Within PBEsol, AuScO2 (#194) is found to have a direction-averaged hole mass mh (harmonic mean) of 0.607 m₀. Within r²SCAN, GeNbCSn (#156) is found to have a volume of 18.6 Å³/atom. Within GW (G0W0 from PBE), HfTiO4 (#119) (uniaxial ε_[001] = +2%, ε⊥ = 0) is found to have a computed band-gap energy of 4.03 eV. As measured, HfTiO4 (orthorhombic, Pbcn) has an optical gap of 3.42 eV (film, annealed, indirect allowed transition, XPS Hf:Ti 0.38:0.62, optical absorption). Within PBE+U, MgNi3Zn3O8 (R-3m) is found to have a volume of 10.0 Å³/atom. SiO2 (#119) ((100) plane strained biaxially by -1.5%) was studied in PBEsol, where its cell parameter along the c axis equals 11.99 angstrom, its crystal density equals 1.601 g/cc, its mean NN distance equals 1.617 angstrom, its shortest bond length from Si to its first coordination sphere equals 1.611 angstrom, its largest Si–ligand distance in the first coordination shell equals 1.633 angstrom and its strain along the (100) plane normal equals 1.213 %. When unstrained SiO2 (phase not stated) is measured, the density is 2.66 g/cm³ (298 K). NaMnP (#129) was studied in r²SCAN, where its density of electronic states g(E) within roughly 0.2 eV on either side of the Fermi level equals 0.550 states/eV per atom, its DOS spin polarization near EF equals -23.19 % and its largest atomic spin magnetic moment equals 2.406 μB. As measured, NaMnP (P4/nmm) has an ordered moment of 3.63 μB (for Mn, at 15 K, by neutron diffraction). spinel Co2SiO4 ((110) plane strained biaxially by +2.4%) was studied in PET-OMat-S (machine-learned potential), where its volume equals 10.1 Å³/atom. In experiments on unstrained Co2SiO4 (Pnma), the volume is 10.54 Å³/atom (diffraction). Within PBEsol, Sc3GaC (#221) (same cell size and shape as Sc3SnC) is found to have a G_VRH of 85.12 GPa, a Hill-averaged Young's modulus of 197.0 GPa, a stiffness matrix element C11 of 224.6 GPa, a stiffness matrix element C12 of 31.37 GPa, a stiffness matrix element C44 of 78.22 GPa and a ν_VRH of 0.157. Within PBE, NbMoCN (#156) is found to have a length of lattice vector a of 2.932 angstrom, a cell parameter along the c axis of 5.781 angstrom, a crystal density of 8.290 g/cc and a mean NN distance of 2.206 angstrom. Within r²SCAN, Sr4IBr7 (#8) is found to have a ⟨dNN⟩ (Sr site, 6-fold coordination) of 3.091 angstrom. Within PBE, GeSi6C7 (#119) ((100) plane strained biaxially by -2%) is found to have an energy relative to the unstrained structure of 14.93 meV/atom and a mean in-plane stress σ∥ (positive = tensile) of -11.25 GPa. Within HSE06@PBE, MgZn3O4 (I-42m) (+3% biaxial strain in the (001) plane) is found to have a computed band-gap energy of 2.98 eV. Experimentally, MgZn3O4 (alloy, P63mc) has a band gap of 3.83 eV (film, optical absorption). Within PBEsol, Pb2ZrTiO6 (#38) is found to have a formation energy from the elements of -2.45 eV/atom. skutterudite LaRu4P12 ((001) plane strained biaxially by -0.5%) was studied in PBEsol, where its energy relative to the unstrained structure equals 0.898 meV/atom and its mean in-plane stress σ∥ (positive = tensile) equals -1.766 GPa. mullite-type Bi2Al4O9 ((001) plane strained biaxially by +2%) was studied in PET-MAD-S 1.6 (machine-learned potential), where its energy relative to the unstrained structure equals 6.844 meV/atom and its mean in-plane stress σ∥ (positive = tensile) equals 4.468 GPa. Within PBE, α-alane (AlH3) (+1% [0001] uniaxial strain) is found to have a cell parameter along the c axis of 11.95 angstrom, a crystal density of 1.450 g/cc, a mean NN distance of 1.725 angstrom, a shortest bond length from Al to its first coordination sphere of 1.725 angstrom, a largest Al–ligand distance in the first coordination shell of 1.725 angstrom and a ⟨ε⊥⟩ of -0.262 %. In the lab, unstrained AlH3 (R-3c) shows a = 4.449, c = 11.804 Å (powder). In the lab, unstrained AlH3 (α, R-3c) shows a density of 1.477 g/cm³. Co2FeSi (#225) was studied in PBE, where its formation energy from the elements equals -0.35 eV/atom. Experiment gives it a formation enthalpy of -154 kJ/mol (powder, 298 K, high-temperature direct synthesis calorimetry). MgZn2In2O6 (#160) ((0001) plane strained biaxially by +2.4%) was studied in PBEsol (remark: doubtful), where its direction-averaged hole mass mh (harmonic mean) equals 2.937 m₀ and its energy relative to the unstrained structure equals 11.55 meV/atom. CuGaS2 (P3m1) (+1% biaxial strain in the (10-10) plane) was studied in PET-OMAD-S (machine-learned potential), where its volume equals 18.7 Å³/atom. Measurements on unstrained CuGaS2 (I-42d) find a volume of 18.75 Å³/atom (diffraction). Within r²SCAN, Fe2PtNi (Pmm2) (-0.5% biaxial strain in the (010) plane) is found to have a density of electronic states g(E) within roughly 0.2 eV on either side of the Fermi level of 0.807 states/eV per atom, a ⟨vF⟩ of 3.249 10⁵ m/s, a DOS spin polarization near EF of -65.51 % and a largest atomic spin magnetic moment of 3.017 μB. InGaSbN3 (#107) was studied in PBE, where its formation energy from the elements equals 0.54 eV/atom. Within PBE, Li2TaNbO6 (#5) (+1% [010] uniaxial strain) is found to have a length of lattice vector a of 5.082 angstrom, a cell length b of 9.820 angstrom, a cell parameter along the c axis of 5.145 angstrom, a crystal density of 5.039 g/cc, a mean NN distance of 1.982 angstrom and a shortest bond length from Nb to its first coordination sphere of 1.954 angstrom. Ag2In2SeTe3 (C2) was studied in PET-MAD-S 1.6+D3(BJ) (machine-learned potential), where its G_VRH equals 11.44 GPa and its Hill-averaged Young's modulus equals 31.56 GPa. Ti3SiO8 (Cmmm) was studied in revPBE (remark: doubtful: it includes the strain energy of another functional's geometry), where its formation energy from the elements equals -2.87 eV/atom.